DFT results

At the DFT-HSE06 level, LiCa2AlO4 (I-42m) shows a calculated smallest direct gap of 5.399 eV.
Experimentally, SrS (NaCl structure, Fm-3m) has a smallest direct gap of 4.83 eV (2 K, at X). At the DFT-HSE06 level, SrS (#160) shows a calculated smallest direct gap of 4.064 eV.
According to r2SCAN0, Li4Cs2Br5Cl (#121) (at p = 1 GPa) has a calculated smallest direct gap of 7.129 eV.
According to DFT-PBEsol, Ti2HfGeO8 (#44) has a calculated smallest direct gap of 1.497 eV.
Measurements on GaAlO3 (alloy, R-3c) find a band gap of 6.45 eV (film, XPS energy-loss onset). At the DD-RSH-CAM level, GaAlO3 (R3c) shows a calculated smallest direct gap of 7.573 eV.
At the GLLB-SC level, 2H-AlAgO2 (+2% (0001) biaxial strain, out-of-plane dimension fixed) shows a calculated smallest direct gap of 3.610 eV.
According to mBJ, Mg5ZnO6 (P-6m2) has a calculated smallest direct gap of 4.630 eV.
In experiments on PbSe (rocksalt, Fm-3m), the smallest direct gap is 0.29 eV (300 K, direct). According to HSE12, PbSe (#186) has a calculated smallest direct gap of 0.531 eV.
According to DSH, Ca4P2ClBr (P2/m) has a calculated smallest direct gap of 2.952 eV.
When unstrained SnZnO3 (R3c) is measured, the band gap is 3.4 eV. According to DFT-HSE06, LiNbO3-type SnZnO3 ((11-20) plane strained biaxially by +2%) has a calculated smallest direct gap of 2.867 eV.
At the DD-r2SCANH level, H5NBr2 (#44) (at p = 2 GPa) shows a calculated smallest direct gap of 7.621 eV.
According to DFT-PBEsol, In4AlP3Sb2 (Imm2) (at 6 GPa) has a calculated smallest direct gap of 0.379 eV.
According to DD-RSH-CAM, Ca3SSe2 (#164) (at p = 1 GPa) has a calculated smallest direct gap of 4.509 eV.
At the DFT-HSE06 level, Hg3MgTeSe3 (#8) shows a calculated smallest direct gap of 0.711 eV.
When unstrained AlCuTe2 (I-42d) is measured, the band gap is 2.06 eV. According to DFT-HSE06, AlCuTe2 (#122) ((001) plane strained biaxially by -2.4%) has a calculated smallest direct gap of 2.282 eV, an energy relative to the unstrained cell of 7.279 meV/atom and a mean in-plane stress, positive in tension of -1.796 GPa.
According to DFT-PBEsol, Al2GaInP4 (#111) (+1.6% axial strain in the [001] direction) has a calculated smallest direct gap of 1.432 eV.
In the lab, unstrained GeBi2Te4 (R-3m) shows a band gap of 0.23 eV. According to r2SCAN+rVV10, GeBi2Te4 (#166) (in the unit cell of SnBi2Te4) has a calculated smallest direct gap of 0.953 eV.
According to BEEF-vdW, Pb5S4Se (#139) has a calculated smallest direct gap of 0.635 eV.
At the HSE12 level, InAl2As3 (Imm2) (-3.6% biaxial strain in the (001) plane) shows a calculated smallest direct gap of 2.292 eV.
At the M06-2X level, Ag3ScAs2O8 (#12) (at p = 8 GPa) shows a calculated smallest direct gap of 6.418 eV.
According to DSH, AlNaS2 (#119) has a calculated smallest direct gap of 4.754 eV.
According to DFT-r2SCAN, Ba2AgBr5 (#15) has a calculated smallest direct gap of 2.886 eV.
At the DFT-HSE06 level, Ca2N2S (C2/c) (+0.8% uniaxial strain along [010]) (remark: doubtful) shows a calculated smallest direct gap of 0.520 eV.
According to DFT-r2SCAN, CsTiO6Br (P312) (on the lattice of CsTiO6I) has a calculated smallest direct gap of 1.387 eV.